Computed values

## calcite-type strontium carbonate
PBEsol results
V/N: 14.3 Å3/atom
observed: SrCO3 (Pnma): volume = 12.84 Å³/atom (diffraction)

## CdSnTe₂ in P2/m, neutral cadmium on the tellurium site (site 2 of 4), supercell size: 24 atoms, reference: pure elements
PET-OMat-S (machine-learned potential) results
formation enthalpy: 1.32 eV